At the HISS level, rhombohedral barium bismuth oxide shows a theoretical largest energy gap near the Fermi level of 1.552 eV and a theoretical HOMO-LUMO energy gap ΔEHL of 1.552 eV.
Measurements on Ag2 Ge1 Te3 (phase not stated) find a band gap of 0.25 eV (thermal gap, transport). At the HSE06 level, monoclinic Ag2 Ge1 Te3 (#9) shows a theoretical largest energy gap near the Fermi level of 0.357 eV and a theoretical HOMO-LUMO energy gap ΔEHL of 0.357 eV.
At the LDA level, Mg2TeO5 (C2/c) shows a theoretical largest energy gap near the Fermi level of 2.618 eV and a theoretical HOMO-LUMO energy gap ΔEHL of 2.618 eV.
At the OFR2 level, a neutral vacancy on the aluminum sublattice (V_Al) (site 3 of 6) in rhombohedral Al6 As6 Ga1 P1 (#160) (42 atoms/cell) shows a theoretical largest energy gap near the Fermi level of 0.793 eV and a theoretical HOMO-LUMO energy gap ΔEHL of 0.000 eV.
According to DSH, a neutral vacancy on the zinc sublattice (V_Zn) in tetragonal Se4 Sn1 Zn2 (#111) (28 atoms/cell) has a theoretical largest energy gap near the Fermi level of 1.425 eV, a theoretical HOMO-LUMO energy gap ΔEHL of 1.425 eV, a total magnetic moment per cell of 2 Bohr magnetons and a maximum local spin moment of 0.329 Bohr magnetons.
At the HSE06 level, iron incorporated on the manganese sublattice (Fe_Mn) in cubic F6 In2 Mn1 Zn1 (#225) (1/4 substitution) (remark: doubtful) shows a theoretical largest energy gap near the Fermi level of 3.034 eV.
According to HSE06, cobalt incorporated on the nickel sublattice (Co_Ni) in monoclinic F2 Ni1 S6 (#12) (1/4 substitution) (remark: not the ground state) has a theoretical largest energy gap near the Fermi level of 2.262 eV, a theoretical HOMO-LUMO energy gap ΔEHL of 2.262 eV, a total magnetic moment per cell of 9 Bohr magnetons and a maximum local spin moment of 2.733 Bohr magnetons.
Measurements on undoped InSe (P63/mmc) find a band gap of 1.28 eV. At the DD-RSH-CAM level, copper incorporated on the indium sublattice (Cu_In) in beta-indium(II) selenide (1/16 substitution) shows a theoretical largest energy gap near the Fermi level of 0.752 eV and a theoretical HOMO-LUMO energy gap ΔEHL of 0.752 eV.
At the HSE06 level, As substituting for S in Mg4STe3 (Pmm2) (1 in 4) shows a theoretical largest energy gap near the Fermi level of 1.472 eV, a theoretical HOMO-LUMO energy gap ΔEHL of 1.118 eV, a total magnetic moment per cell of 1 Bohr magnetons and a maximum local spin moment of 0.338 Bohr magnetons.
Measurements on undoped MgSiO3 (enstatite, Pbca) find a band gap of 8.8 eV (300 K, normal-incidence specular reflectance). At the r2SCAN level, iron incorporated on the silicon sublattice (Fe_Si) in akimotoite (magnesium metasilicate) (#148) (25% Fe doping) (remark: doubtful: the run may have ended in a false, metastable or unconverged electronic or spin state) shows a theoretical largest energy gap near the Fermi level of 2.290 eV and a theoretical HOMO-LUMO energy gap ΔEHL of 0.000 eV.
According to DSH, selenium incorporated on the tellurium sublattice (Se_Te) (next to 2 Mg and 2 Zn) in orthorhombic Cd1 Mg1 Te3 Zn1 (#44) (1/15 substitution) has a theoretical largest energy gap near the Fermi level of 2.568 eV and a theoretical HOMO-LUMO energy gap ΔEHL of 2.568 eV.
According to WC, cubic ordered Hg0.25Zn0.75S (#215) has a theoretical largest energy gap near the Fermi level of 1.115 eV and a theoretical HOMO-LUMO energy gap ΔEHL of 1.115 eV.
According to HSE06, sodium incorporated on the lead sublattice (Na_Pb) (site 5 of 5) in monoclinic Pb5 Se2 Sn2 Te5 (#8) (1/15 substitution) has a theoretical largest energy gap near the Fermi level of 0.794 eV and a theoretical HOMO-LUMO energy gap ΔEHL of 0.000 eV.
According to HSE06, a neutral vacancy on the lead sublattice (V_Pb) in orthorhombic Pb1 Sn2 Te3 (#71) (30 atoms/cell) has a theoretical largest energy gap near the Fermi level of 0.577 eV and a theoretical HOMO-LUMO energy gap ΔEHL of 0.000 eV.
According to HSE06, a neutral phosphorus self-interstitial (P_i) in orthorhombic ordered Ga0.5Al0.5P0.625As0.375 (#25) (32 atoms/cell) has a theoretical largest energy gap near the Fermi level of 0.453 eV and a theoretical HOMO-LUMO energy gap ΔEHL of 0.000 eV.
According to DSH, a neutral Ba vacancy in NaBaBO3 (C2/m) (48-atom cell) (remark: doubtful: the k-mesh, or the interpolation on it, may be too coarse) has a theoretical largest energy gap near the Fermi level of 4.861 eV and a theoretical HOMO-LUMO energy gap ΔEHL of 0.842 eV.